Computed values

Calculations on a neutral Ga-on-Al antisite in Ga2AlAs3 (space group P3m1) (24-atom cell, from the pure elements) with SevenNet-l3i5 (machine-learned potential) yield a ΔE_f of 0.3 eV.
With DFT-PBE, we obtain for ordered Sn₀.₅Si₀.₃₇₅Ge₀.₁₂₅O₂ (space group No. 44) a theoretical density of 5.846 g/cm^3, a mean nearest-neighbor separation of 1.869 Å, a cell parameter a of 6.480 Å, a lattice parameter b of 6.506 Å, a c lattice constant of 11.96 Å and a Ge–neighbour distance averaged over the 6 closest atoms of 1.964 Å.
With revPBE, we obtain for substitutional O on the N site (O_N) in delta′-dititanium nitride (site fraction 1/10) a DOS within ~0.4 eV of E_F of 0.477 states/eV per atom.
With DFT (LDA), we obtain for the (110) surface of VFeCoAl (space group F-43m) (4.0 Å film) a net magnetization of 0.0 μB/atom.
With rev-vdW-DF2, we obtain for a sheet of SnGeS2 (space group Pmc21) (2 layers) a theoretical minimum direct band gap of 1.398 eV.
With DFT (LDA), we obtain for ordered InSe₀.₂₅S₀.₇₅ (space group No. 160) (remark: doubtful: it includes the strain energy of another functional's geometry) a ΔE_f of -0.6 eV atom⁻¹.
With r2SCAN+rVV10, we obtain for a (112̄0) slab of GaBN₂ (space group No. 156) (5.7 Å slab) an electron affinity χ of 3.2 eV.
With DFT-PBEsol, we obtain for HfSnS₄ (space group No. 74) an electron band mass of 0.26 m_e.
With DFT (LDA), we obtain for a neutral Al vacancy (V_Al) (site 3 of 4) in a sheet of ordered AlTe₀.₅Se₀.₁₂₅S₀.₃₇₅ (32 atoms per supercell) (remark: doubtful) a theoretical max. energy gap near E_F of 0.485 eV.
With DFT-PBE, we obtain for the (100) surface of NaBiS2 (space group Fdd2) (8.1 Å film) a theoretical E_g of 1.8 eV. In the lab, NaBiS2 (alloy, Fm-3m) shows a band gap of 1.4 eV (nanostructure, optical absorption).
With PBE+D3(BJ), we obtain for a sheet of NbSnSe2Te2 (space group P2/m) (2 layers) a DOS within ~0.2 eV of E_F of 0.352 states/eV per atom.
With DFT-r2SCAN, we obtain for Sn substituting for Ga (site 2 of 4) in GaAlN2 (space group R3m) (25% Sn) (remark: doubtful: the moment doesn't fit the electron count, so bands are partly filled on this k-mesh) a net magnetic moment of the simulation cell (spin only) of 0.827 μ_B and a largest on-site spin moment of 0.194 μ_B.
Calculations on a neutral Pb vacancy (V_Pb) (site 1 of 3) in Pb₃GeSi₃C₅ (space group No. 156) (36 atoms per supercell) with DFT-PBE (remark: doubtful: the moment doesn't fit the electron count, so bands are partly filled on this k-mesh) yield a net magnetic moment of the simulation cell (spin only) of 2.75 μ_B and a largest on-site spin moment of 0.260 μ_B.
Calculations on a neutral O interstitial in Ba2ScSbO6 (space group P4/mmm) (40-atom cell) with DFT-HSE06 yield a theoretical max. energy gap near E_F of 2.216 eV and a theoretical electronic gap between occupied and empty levels of 2.216 eV. Measurements on undoped Ba2ScSbO6 (Fm-3m) find a band gap of 4.2 eV (powder, diffuse reflectance).
With DFT-r2SCAN, we obtain for substitutional Si on the P site (Si_P) in CaCuP (space group No. 194) (site fraction 1/8) a DOS within ~0.4 eV of E_F of 0.133 states/eV per atom.
Calculations on a neutral Ag vacancy in Cs2AgAlCl6 (space group Fm-3m) (40-atom cell, from the pure elements) with DFT-PBEsol yield a ΔE_f of 0.8 eV.
With DFT-HSE06, we obtain for a (112̄0) slab of ordered YSc₀.₅Ga₀.₅N₂ (space group No. 160) (6.6 Å slab) a theoretical minimum direct band gap of 2.046 eV.
With TASK, we obtain for C substituting for N (site 6 of 8) in InGa6AlN8 (space group Pm) (12.5% C) (remark: doubtful: the moment doesn't fit the electron count, so bands are partly filled on this k-mesh) a net magnetic moment of the simulation cell (spin only) of 0.638 μ_B and a largest on-site spin moment of 0.137 μ_B.
Calculations on ordered Ti₀.₅Zr₀.₅O₂ (space group No. 119) with DFT-PBEsol yield an average volume per atom of 13 Å³/atom.
Calculations on a (010) slab of TiNbSiGe (space group No. 8) (9.1 Å slab) with WC yield a theoretical E_g of 0.0 eV.
Calculations on a (112̄0) slab of Bh-ordered CoPt (5.4 Å slab) with DFT-PBE yield a WF of 4.6 eV.
With DFT-r2SCAN, we obtain for a neutral Ti vacancy (V_Ti) in B2 TiZn (in the zinc-rich limit, using a cell of 32 atoms) a ΔE_f of 1.6 eV.
With HSE06@PBE, we obtain for MgHgZnS₃ (space group No. 156) a theoretical minimum direct band gap of 1.915 eV.
Calculations on the (100) surface of PbSnSe2 (space group P4/nmm) (6.5 Å film) with DFT-PBEsol yield an electron affinity χ of 4.1 eV.